First-principles data

## Sr2FeTiO6 (space group Fm-3m)
r²SCAN, from the optical spectrum results
plasma frequency of the conduction electrons: 2.64 eV

## HfZrSb (space group Pnma)
DFT-r2SCAN results
average volume per atom: 22.3 Å3/atom

## Ca3Zn4ON4 (space group No. 166)
DFT-r2SCAN results
density ρ: 5.02 g/cm³
signed distance to the hull of all other phases (positive above): 2 meV atom⁻¹
atomization energy per atom: 3.83 eV/atom

## MgIn2O4 (space group P4122)
DFT-r2SCAN results
bulk modulus B0: 155 GPa

## FeNi2Pt (space group Cmcm), (110) surface
DFT-r2SCAN results
surface energy: 2.10 J/m^2

## CsPbF3 (space group R3c)
r²SCAN with spin-orbit coupling results
VB-edge spin splitting Δv from r2SCAN: 33 meV
linear-in-k spin-splitting parameter of the valence band edge from r²SCAN: 0.41 eV Å
proportion of Rashba-type spin texture at the VB edge calculated with r²SCAN: 100 %
proportion of spin along one axis at the top of the valence band (r2SCAN meta-GGA): 50 %
overall single-axis fraction of the VBM spin texture (r2SCAN): 50 %

## platinum monoboride (space group No. 164)
DFT-r2SCAN results
bulk modulus B0: 212 GPa

## Li6CaSn2Bi (space group No. 71)
r²SCAN, from the optical spectrum results
plasma frequency of the conduction electrons: 3.42 eV

## NaCr2RhO8 (space group C2/m)
r²SCAN+U results
average volume per atom: 13.2 Å3/atom

## Mn7Ni4Al5 (space group No. 99)
r²SCAN, quasi-harmonic to first order results
αV/3 at 300 K (r2SCAN): 17.6 ×10⁻⁶ K⁻¹
linear thermal expansivity α averaged from 300 K to 1000 K using the r2SCAN meta-GGA: 19.4 ×10⁻⁶ K⁻¹
Grüneisen γ (300 K, r²SCAN): 1.63
αV BT (300 K, r²SCAN): 4.80 MPa/K

## TlPb2LaSnSe4S (space group No. 186)
Meep, on r²SCAN with the gap of HSE06 results
wire-grid PER at 365 nm: 49.8 dB
wire-grid transmittance T at λ = 365 nm: 60 %

## Ra4Ba2Hf5TiO18 (space group No. 12)
DFT-r2SCAN results
ε_inf: 4.61
minimum optical vibrational frequency: 67 cm^-1
highest zone-centre phonon wavenumber with the longitudinal-optical (LO) correction: 774 cm^-1

## Mn2AsF (space group No. 24)
DFT-r2SCAN results
maximum magnetic moment on an individual atom: 4.15 μ_B
magnetization: 0.00 T
min(E_non-FM) − EFM: -179 meV per magnetic atom

## hafnium germanate (space group No. 88), temperature: 300
DFT-r2SCAN results
c-axis κ_lat at 300 K from first-principles Boltzmann transport (r²SCAN): 9.65 W m⁻¹ K⁻¹

## SrW4C4 (space group I4/m), spin-orbit: if heavy
the Boltzmann equation for a metal (on r²SCAN's electron-phonon coupling, with PBEsol's spin-orbit correction) results
phonon-limited electrical resistivity at 300 K: 110.54 μΩ cm
ρph(300 K) along the best-conducting direction (r2SCAN, SOC-corrected where applicable): 78.97 μΩ cm
maximum-to-minimum directional resistivity ratio from r2SCAN with any spin-orbit coupling correction: 1.75
electron mean free path λ (300 K): 2.1 nm
r2SCAN Drude scattering time τ of electrons at 300 K, including any SOC correction: 5.2 fs
electrical resistivity of a square nanowire 8 nm wide at 300 K (r2SCAN, with any SOC correction): 88.2 μΩ cm

## Tl2Te2O7 (space group No. 74)
DFT-HSE06 results
calculated band-gap energy: 0.89 eV

## GaBO3 (space group Cmcm)
DFT-r2SCAN results
average volume per atom: 9.0 Å3/atom
experiment: GaBO3 (R-3c): volume = 8.53 Å³/atom (100 K, diffraction)

## PdF2 (space group Pa-3)
Meep, on r²SCAN with the gap of HSE06 results
wire-grid PER at 193 nm: 1.8 dB
wire-grid transmittance T at λ = 193 nm: 85 %

## BaPr3Cu4 (space group No. 47)
r²SCAN+rVV10 results
maximum zone-center phonon frequency without the nonanalytic correction: 203 cm^-1
minimum optical vibrational frequency: 28 cm^-1
ν(Ba) for oscillation in unison with its own images: 41 cm^-1

## Ge3Se2 (space group No. 164)
DFT-HSE06 results
calculated band-gap energy: 0.00 eV

## SrZrO3 (space group Pnma)
r²SCAN, quasi-harmonic to first order results
αV/3 at 300 K (r2SCAN): 8.0 ×10⁻⁶ K⁻¹
linear thermal expansivity α averaged from 300 K to 1000 K using the r2SCAN meta-GGA: 9.1 ×10⁻⁶ K⁻¹
Grüneisen γ (300 K, r²SCAN): 1.55
αV BT (300 K, r²SCAN): 3.78 MPa/K
αa (300 K, r2SCAN): 1.2 ×10⁻⁶ K⁻¹
r2SCAN b-axis CTE at 300 K: 11.1 ×10⁻⁶ K⁻¹
experiment: linear thermal expansion coefficient = 9.6 10⁻⁶/K (mean), linear thermal expansion coefficient = 9.6 10⁻⁶/K (mean over a temperature range)

## PbHfF6 (space group No. 67)
DFT-HSE06 results
calculated smallest direct band-gap energy Eg,dir: 6.63 eV

## LaDyO3 (space group P3m1)
fully quasi-harmonic phonons in HSE06 (with r²SCAN's k-mesh correction) results
average linear thermal expansion coefficient at 300 K (HSE06, full QHA): 13.3 ×10⁻⁶ K⁻¹

## In2Ga4O9 (space group P-3c1)
DFT-r2SCAN results
average volume per atom: 10.7 Å3/atom